Task: estimate the HSE03 result for tetragonal CrRh2Sn intermetallic (space group I4/mmm) (+1% axial strain in the [110] direction).
Answer: average volume per atom 15.2 Å3/atom

Task: estimate the BLYP result for ZrRu2Si (space group Fm-3m) (-1% uniaxial strain along [001]).
Answer: average volume per atom 15.7 Å3/atom

Task: estimate the WC result for tetragonal PdPtAgGa intermetallic (space group I4/mmm).
Answer: average volume per atom 15.1 Å3/atom

Task: estimate the PET-OMat-S (machine-learned potential) result for orthorhombic MnFe3Co2Ni2 intermetallic (space group C222).
Answer: average volume per atom 11.2 Å3/atom

In the lab, In2Se3 (R-3m) shows a volume of 27.85 Å³/atom (diffraction).
Task: estimate the PET-MAD-S 1.6+D3(BJ) (machine-learned potential) result for monoclinic In2Se3 (indium selenide) (space group Cm).
Answer: average volume per atom 25.8 Å3/atom

Q: What does HSEsol give for RhPdZnIn (space group Cmm2)?
A: The average volume per atom is 14.9 Å3/atom.

Experiment gives TaPd2 (Immm) a volume of 15.36 Å³/atom (diffraction).
Q: What does SOGGA give for orthorhombic TaPd2 intermetallic (space group Cmcm)?
A: The average volume per atom is 15.4 Å3/atom.

Q: What does PET-MAD-S 1.6 (machine-learned potential) give for trigonal Al3AsSb2 (space group P3m1) (under biaxial strain of -0.8% in the (0001) plane)?
A: The average volume per atom is 27.0 Å3/atom.